Computed values

When Sr3In2O5Cl2 (Cmc2_1, #36) is calculated with HSE06, the theoretical minimum direct band gap is 3.41 eV and the theoretical E_gap with SO coupling is 3.41 eV.
We ran r2SCAN+rVV10 on MnIn31As31Se (R3m, #160) and found that its shear modulus of elasticity is 28 GPa and its modulus of elasticity in tension is 72 GPa.
We ran RPBE on the (01-12) surface of HfTi2N3 (P-3m1) (slab: large) and found that its RPBE adsorption energy of H is -0.29 eV.
Measurements on Mg0.5Zn0.5O (alloy, P63mc) find a band gap of 4.5 eV (film). When ordered Mg0.5Zn0.5O (I4_1/amd, #141) is calculated with HSE06, the theoretical minimum direct band gap is 4.96 eV.